Task: estimate the MACE-MPA-0 (machine-learned potential) result for rock-salt ZrN (+1.5% isotropic strain within the (001) plane).
Answer: energy difference ΔE with respect to the unstrained lattice 8.705 meV per atom and ⟨σ_∥⟩ (tension positive) 7.311 GPa

Task: estimate the r2SCAN result for alpha-CsCl in Pm-3m (remark: doubtful: it includes the strain energy of another functional's geometry).
Answer: energy relative to the rock-salt phase -1.63 meV per atom

Task: estimate the PBE result for Co3PdSi4 in R3 (+2% biaxial strain in the (10-10) plane, other dimensions held).
Answer: density of electronic states g(E) within roughly 0.2 eV on either side of the Fermi level 0.441 states/eV per atom

Task: estimate the revPBE+D3 result for chalcopyrite MgSiN2.
Answer: G_H 99.78 GPa, aggregate Young's modulus Y (VRH) 251.6 GPa, elastic stiffness c11 316.1 GPa, elastic stiffness c12 83.97 GPa and elastic stiffness c13 149.8 GPa
In experiments on MgSiN2 (Pna21), the shear modulus is 113 GPa (powder) and the Young's modulus is 281 GPa (ceramic).

Q: What does PBE give for Mn2Rh7Cu19 in P4/mmm?
A: The largest local spin magnetic moment μ_spin is 3.690 Bohr magnetons.

Q: What does PET-OMat-S (machine-learned potential) give for Ni2AuIn3 in Cmmm (uniaxially strained by -1% along [010])?
A: The average volume per atom is 19 Å³ per atom.

Task: estimate the PBEsol result for ordered GeZr0.5Hf0.5O3 in P4/mmm (remark: doubtful).
Answer: conduction-band effective mass 0.27 m_0

Task: estimate the bond-order (force field) result for ordered CdSe0.5Te0.5 in P3m1 (remark: without LO-TO splitting).
Answer: highest phonon wavenumber at q = 0 (without LO–TO splitting) 215 cm^-1

Task: estimate the PBE result for NaAgSe in P4/nmm (-1.5% isotropic strain within the (001) plane).
Answer: average volume per atom 22 Å³ per atom

Q: What does LDA give for KScSiO4 in P63 (remark: doubtful: it includes the strain energy of another functional's geometry)?
A: The formation energy per atom is -3.1 eV/atom.

Task: estimate the PBEsol result for Cd3F2Br2Cl2 in Fmmm (uniaxially strained by +1% along [010]).
Answer: average volume per atom 28 Å³ per atom

Q: What does HSE06 give for BaSc2HfO6 in R32?
A: The computed band-gap energy is 4.2 eV.

Task: estimate the GW (G₀W₀@PBEsol) result for Li2SrSnS4 in I-42m (at 3 GPa).
Answer: computed band-gap energy 3.9 eV
Measurements on Li2SrSnS4 (I-42m) at ambient pressure find a band gap of 3.1 eV (powder, optical absorption edge).

Q: What does PBE give for Mo3CrN4 in P-3m1 (P3m1 configuration, 12% heteroatomic pairs) (remark: doubtful: it includes the strain energy of another functional's geometry)?
A: The total energy with respect to the P-3m1-ordered phase is -0.062 meV per atom.

Task: estimate the PBEsol result for GaAlNAs in Pmm2 (uniaxially strained by -1% along [001]).
Answer: density of electronic states g(E) within roughly 0.2 eV on either side of the Fermi level 0.146 states/eV per atom, energy difference ΔE with respect to the unstrained lattice 0.397 meV per atom, longitudinal stress in uniaxial tension (+) or compression (−) -0.682 GPa and average v_F 4.308 10⁵ m/s

Task: estimate the LDA result for FePtPdNi in Pmmm (-4.5% biaxial strain in the (010) plane).
Answer: net magnetization 1.1 μ_B/atom

Task: estimate the PW91 result for wurtzite SiGe in P63mc (remark: doubtful: it includes the strain energy of another functional's geometry).
Answer: formation energy per atom 0.0 eV/atom

Q: What does HSE06 give for BaSiN2 in P3m1 (using the PbSiN2 cell parameters)?
A: The computed band-gap energy is 0.7 eV.
In experiments on unstrained BaSiN2 (Cmce), the band gap is 4.1 eV (powder, diffuse reflectance).

Q: What does optB88-vdW give for YInGa2N4 in R3m (remark: doubtful)?
A: The hole effective mass (harmonic mean over directions) is 0.788 m_0.

Q: What does PBEsol give for FePb2 in Pnnm (using the FeSb2 cell parameters)?
A: The nearest-neighbor distance averaged over all atoms is 2.470 Å and the ⟨d_NN⟩ (Pb site, 3-fold coordination) is 2.497 Å.

Q: What does PBEsol give for Ga4PAs2Sb in Cm (on the lattice of In4PAs2Sb)?
A: The nearest-neighbor distance averaged over all atoms is 2.589 Å and the ⟨d_NN⟩ (Ga site, 4-fold coordination) is 2.661 Å.

Task: estimate the PBEsol result for MgGeN2 in R3m.
Answer: average volume per atom 12 Å³ per atom

Q: What does r2SCAN give for Mn4O3F5 in Imm2?
A: The net magnetization is 1.4 μ_B/atom.

Q: What does WC give for KCdI3 in Pm-3m (pressurized to 8 GPa)?
A: The density of electronic states g(E) within roughly 0.2 eV on either side of the Fermi level is 0.172 states/eV per atom.